{"formula": "tin diselenide", "sg": "#136", "xc": "MACE-MPA-0 (machine-learned potential)", "remark": "without LO-TO splitting", "top zone-centre optical mode [cm-1]": 169}
{"formula": "Ti₃InN", "sg": "#221", "case": "+2.25% uniaxial deformation along [110]", "xc": "SevenNet-0+D3(BJ) (machine-learned potential)", "remark": "without LO-TO splitting", "top zone-centre optical mode [cm-1]": 343}
{"formula": "CsTlTiBr₆", "sg": "#156", "xc": "PET-MAD-S 1.6 (machine-learned potential)", "remark": "without LO-TO splitting", "top zone-centre optical mode [cm-1]": 248}
{"formula": "low quartz (silica)", "xc": "non-SCC DFTB (tight binding)", "remark": "without LO-TO splitting", "top zone-centre optical mode [cm-1]": 1178, "experimental value": "highest zone-centre phonon = 1157 cm⁻¹ (1.5 K, infrared reflectivity fit)"}
{"formula": "MoCuAl₁₀", "sg": "#148", "xc": "PET-OMat-S (machine-learned potential)", "remark": "without LO-TO splitting", "top zone-centre optical mode [cm-1]": 379}
{"formula": "Zn4S3Se", "sg": "R3m", "xc": "DFT (PBE)", "remark": "without LO-TO splitting", "top zone-centre optical mode [cm-1]": 321}
{"formula": "Ga4P2AsSb", "sg": "Pmm2", "xc": "GFN1-xTB (tight binding)", "remark": "without LO-TO splitting", "top zone-centre optical mode [cm-1]": 313}
{"formula": "ordered AlP₀.₆As₀.₄", "sg": "#160", "xc": "DFT (PBE)", "remark": "without LO-TO splitting", "top zone-centre optical mode [cm-1]": 446}
{"formula": "magnesium metasilicate ilmenite", "case": "+2% uniaxial deformation along [0001]", "xc": "PET-OMat-S (machine-learned potential)", "remark": "without LO-TO splitting", "top zone-centre optical mode [cm-1]": 747, "experimental value": "unstrained MgSiO3 (R-3): highest zone-centre phonon = 802 cm⁻¹ (powder, 293 K, Raman spectroscopy)"}
{"formula": "CaPbHf₂O₆", "sg": "#123", "xc": "DFT (r2SCAN)", "remark": "without LO-TO splitting", "top zone-centre optical mode [cm-1]": 814}
{"formula": "RuNiSi₂", "sg": "#4", "xc": "vdW-DF-cx", "remark": "without LO-TO splitting", "top zone-centre optical mode [cm-1]": 440}
{"formula": "VCuCl₂F", "sg": "#10", "xc": "PET-OMat-S (machine-learned potential)", "remark": "not the ground state; without LO-TO splitting", "top zone-centre optical mode [cm-1]": 512}
{"formula": "Ti₂RuCu", "sg": "#99", "xc": "PET-OMat-S (machine-learned potential)", "remark": "without LO-TO splitting", "top zone-centre optical mode [cm-1]": 294}
{"formula": "TiMoCN", "sg": "#156", "xc": "DFT (PBEsol)", "remark": "without LO-TO splitting", "top zone-centre optical mode [cm-1]": 656}
{"formula": "PtS2", "case": "sheet", "xc": "DFT (PBE)", "remark": "without LO-TO splitting", "top zone-centre optical mode [cm-1]": 326}
{"formula": "Fe₃CoPd₈", "sg": "#10", "xc": "EAM (force field)", "remark": "without LO-TO splitting", "top zone-centre optical mode [cm-1]": 237}
{"formula": "CsIn₄Se₃", "sg": "#123", "xc": "PET-OMAD-S (machine-learned potential)", "remark": "without LO-TO splitting", "top zone-centre optical mode [cm-1]": 124}
{"formula": "BiSbSe3", "sg": "R3m", "xc": "PET-OMat-S+D3(BJ) (machine-learned potential)", "remark": "without LO-TO splitting", "top zone-centre optical mode [cm-1]": 196}
{"formula": "Sn₃SSe₂", "sg": "#71", "xc": "PET-MAD-S 1.6 (machine-learned potential)", "remark": "without LO-TO splitting", "top zone-centre optical mode [cm-1]": 162}
{"formula": "B₂NP", "sg": "#187", "xc": "vdW-DF2", "remark": "without LO-TO splitting", "top zone-centre optical mode [cm-1]": 1305}
{"formula": "L12 TiPt3", "sg": "Pm-3m", "xc": "DFT (PBE)", "remark": "without LO-TO splitting", "top zone-centre optical mode [cm-1]": 171}
{"formula": "antiperovskite Cr₃GaN", "sg": "#221", "case": "ε_biax = -2.4% in the (001) plane", "xc": "DFT (PBE)", "remark": "without LO-TO splitting", "top zone-centre optical mode [cm-1]": 744}
{"formula": "Cu₂GaAlO₄", "sg": "#12", "xc": "MACE-MPA-0 (machine-learned potential)", "remark": "without LO-TO splitting", "top zone-centre optical mode [cm-1]": 670}
{"formula": "TaRuCoAl", "sg": "#99", "xc": "DFT (PBE)", "remark": "without LO-TO splitting", "top zone-centre optical mode [cm-1]": 365}